First-principles data

## WSe2 in P-62c
optB86b-vdW results
V/N: 21.5 Å3/atom
lab value: WSe2 (P63/mmc): volume = 20.26 Å³/atom (diffraction)

## Cs$_3$BiTe$_4$ in P1, #1
r²SCAN+rVV10 results
V/N: 45.0 Å3/atom